{"formula": "La1 Mg1 O6 Sr1 Ta1", "sg": "Pc", "xc": "r2SCAN meta-GGA", "LTC in the direction of easiest heat flow at 300 K from the phonon Boltzmann equation at the r2SCAN level [W/m·K]": 3.76}
{"formula": "Lu1 O3 Tl1", "sg": "P6₃cm", "xc": "r2SCAN meta-GGA", "LTC in the direction of easiest heat flow at 300 K from the phonon Boltzmann equation at the r2SCAN level [W/m·K]": 5.86}
{"formula": "Al2SiTe", "sg": "I-42d", "xc": "r2SCAN meta-GGA", "LTC in the direction of easiest heat flow at 300 K from the phonon Boltzmann equation at the r2SCAN level [W/m·K]": 16.28}
{"formula": "AgCu2PS4", "sg": "Pmn21", "xc": "r2SCAN+rVV10", "LTC in the direction of easiest heat flow at 300 K from the phonon Boltzmann equation at the r2SCAN level [W/m·K]": 1.31}
{"formula": "BaC₄O₄ (barium squarate)", "sg": "I4/mcm", "xc": "r2SCAN meta-GGA", "LTC in the direction of easiest heat flow at 300 K from the phonon Boltzmann equation at the r2SCAN level [W/m·K]": 4.49}
{"formula": "AlTaO4", "sg": "C2/m", "case": "temperature: 300", "lab value": "thermal conductivity 3.9 W/(m K) (polycrystal, 94.5% dense, 298 K, laser flash with DSC heat capacity)", "xc": "r2SCAN meta-GGA", "LTC in the direction of easiest heat flow at 300 K from the phonon Boltzmann equation at the r2SCAN level [W/m·K]": 22.96, "isotope-pure κ_ph at T = 300 K, averaged over directions (BTE, r2SCAN) [W/m·K]": 17.58, "four-phonon scattering fraction for heat-carrying modes at 300 K from the Boltzmann transport equation with r2SCAN [%]": 3.1, "phonon MFP at 50% of cumulative κ_L at 300 K from the Boltzmann transport equation with r2SCAN [nm]": 103.9, "κ_L along a at 300 K (BTE, r2SCAN) [W/m·K]": 14.77, "κ_L along b at 300 K (r2SCAN, phonon BTE) [W/m·K]": 22.96}
{"formula": "O12 Te3 W1", "sg": "P1̄", "xc": "r2SCAN+rVV10", "LTC in the direction of easiest heat flow at 300 K from the phonon Boltzmann equation at the r2SCAN level [W/m·K]": 41.52}
{"formula": "Cd2 Mg1 Se3", "sg": "Imm2", "xc": "r2SCAN+rVV10", "LTC in the direction of easiest heat flow at 300 K from the phonon Boltzmann equation at the r2SCAN level [W/m·K]": 5.64}
{"formula": "Na2CdTeS", "sg": "P3m1", "xc": "r2SCAN meta-GGA", "LTC in the direction of easiest heat flow at 300 K from the phonon Boltzmann equation at the r2SCAN level [W/m·K]": 1.17}
{"formula": "La1 O6 Pd1 Sb1", "sg": "P312", "xc": "r2SCAN meta-GGA", "LTC in the direction of easiest heat flow at 300 K from the phonon Boltzmann equation at the r2SCAN level [W/m·K]": 9.98}
{"formula": "wurtzite magnesium telluride", "sg": "P6₃mc", "xc": "r2SCAN+rVV10", "LTC in the direction of easiest heat flow at 300 K from the phonon Boltzmann equation at the r2SCAN level [W/m·K]": 15.16}
{"formula": "O4 S3 Y4", "sg": "Amm2", "xc": "r2SCAN meta-GGA", "LTC in the direction of easiest heat flow at 300 K from the phonon Boltzmann equation at the r2SCAN level [W/m·K]": 9.61}
{"formula": "NaLuTe2", "sg": "R-3m", "xc": "r2SCAN+rVV10", "LTC in the direction of easiest heat flow at 300 K from the phonon Boltzmann equation at the r2SCAN level [W/m·K]": 2.86}
{"formula": "CdGaAsS", "sg": "R3m", "xc": "r2SCAN meta-GGA", "LTC in the direction of easiest heat flow at 300 K from the phonon Boltzmann equation at the r2SCAN level [W/m·K]": 14.70, "lattice thermal conductivity enhancement on isotopic purification at 300 K (r2SCAN) [%]": 3.4}
{"formula": "F5 Mg1 Sb1", "sg": "P2₁/c", "xc": "r2SCAN meta-GGA", "LTC in the direction of easiest heat flow at 300 K from the phonon Boltzmann equation at the r2SCAN level [W/m·K]": 2.24}
{"formula": "In1 P1 S1 Zn1", "sg": "R3m", "xc": "r2SCAN meta-GGA", "LTC in the direction of easiest heat flow at 300 K from the phonon Boltzmann equation at the r2SCAN level [W/m·K]": 15.05}
{"formula": "LiGaSe2", "sg": "Pna21", "xc": "r2SCAN meta-GGA", "LTC in the direction of easiest heat flow at 300 K from the phonon Boltzmann equation at the r2SCAN level [W/m·K]": 8.49, "lattice thermal conductivity enhancement on isotopic purification at 300 K (r2SCAN) [%]": 3.31}
{"formula": "Zn3InGaO6", "sg": "R3m", "xc": "r2SCAN meta-GGA", "LTC in the direction of easiest heat flow at 300 K from the phonon Boltzmann equation at the r2SCAN level [W/m·K]": 27.89}
{"formula": "Al3 As4 Ga1", "sg": "P4̄3m", "xc": "r2SCAN meta-GGA", "LTC in the direction of easiest heat flow at 300 K from the phonon Boltzmann equation at the r2SCAN level [W/m·K]": 48.48}
{"formula": "half-Heusler TiPdSn", "sg": "F-43m", "xc": "r2SCAN meta-GGA", "LTC in the direction of easiest heat flow at 300 K from the phonon Boltzmann equation at the r2SCAN level [W/m·K]": 14.55}
{"formula": "Ga1 Si1 Te3", "sg": "P3̄1m", "xc": "r2SCAN+rVV10", "LTC in the direction of easiest heat flow at 300 K from the phonon Boltzmann equation at the r2SCAN level [W/m·K]": 1.51}
{"formula": "In1 N1 O1 Zn1", "sg": "Pca2₁", "xc": "r2SCAN meta-GGA", "LTC in the direction of easiest heat flow at 300 K from the phonon Boltzmann equation at the r2SCAN level [W/m·K]": 27.45}
{"formula": "O5 Sc2 Zr1", "sg": "Pnma", "xc": "r2SCAN meta-GGA", "LTC in the direction of easiest heat flow at 300 K from the phonon Boltzmann equation at the r2SCAN level [W/m·K]": 2.78}
{"formula": "Au1 In3 O6", "sg": "P1̄", "xc": "r2SCAN meta-GGA", "LTC in the direction of easiest heat flow at 300 K from the phonon Boltzmann equation at the r2SCAN level [W/m·K]": 9.08}
{"formula": "HT-clinoenstatite magnesium metasilicate", "xc": "r2SCAN meta-GGA", "LTC in the direction of easiest heat flow at 300 K from the phonon Boltzmann equation at the r2SCAN level [W/m·K]": 12.10}
{"formula": "Cu2ZnSiTe2S2", "sg": "C2", "xc": "r2SCAN+rVV10", "LTC in the direction of easiest heat flow at 300 K from the phonon Boltzmann equation at the r2SCAN level [W/m·K]": 6.37}
{"formula": "Mg3 S4 Zn1", "sg": "P4̄3m", "xc": "r2SCAN+rVV10", "LTC in the direction of easiest heat flow at 300 K from the phonon Boltzmann equation at the r2SCAN level [W/m·K]": 17.44}
{"formula": "Cd1 Ga1 Sb1 Te1", "sg": "R3m", "case": "temperature: 300, grain: 20", "xc": "r2SCAN meta-GGA", "LTC in the direction of easiest heat flow at 300 K from the phonon Boltzmann equation at the r2SCAN level [W/m·K]": 8.14, "isotope-pure κ_ph at T = 300 K, averaged over directions (BTE, r2SCAN) [W/m·K]": 7.72, "four-phonon scattering fraction for heat-carrying modes at 300 K from the Boltzmann transport equation with r2SCAN [%]": 19.6, "phonon MFP at 50% of cumulative κ_L at 300 K from the Boltzmann transport equation with r2SCAN [nm]": 63.0, "κ_L along a at 300 K (BTE, r2SCAN) [W/m·K]": 8.14, "κ_L along b at 300 K (r2SCAN, phonon BTE) [W/m·K]": 8.14}
{"formula": "B2 Ca1 O6 Ti1", "sg": "R3̄", "xc": "r2SCAN meta-GGA", "LTC in the direction of easiest heat flow at 300 K from the phonon Boltzmann equation at the r2SCAN level [W/m·K]": 10.31}
{"formula": "Ag2 Ga1 In1 S4", "sg": "I4̄", "xc": "r2SCAN meta-GGA", "LTC in the direction of easiest heat flow at 300 K from the phonon Boltzmann equation at the r2SCAN level [W/m·K]": 0.85}
{"formula": "Cl1 Cu1 O2 Sr2", "sg": "R3̄m", "xc": "r2SCAN meta-GGA", "LTC in the direction of easiest heat flow at 300 K from the phonon Boltzmann equation at the r2SCAN level [W/m·K]": 4.88}
{"formula": "Li2SrSiTe4", "sg": "I-42m", "xc": "r2SCAN meta-GGA", "LTC in the direction of easiest heat flow at 300 K from the phonon Boltzmann equation at the r2SCAN level [W/m·K]": 1.42, "lattice thermal conductivity enhancement on isotopic purification at 300 K (r2SCAN) [%]": 2.2}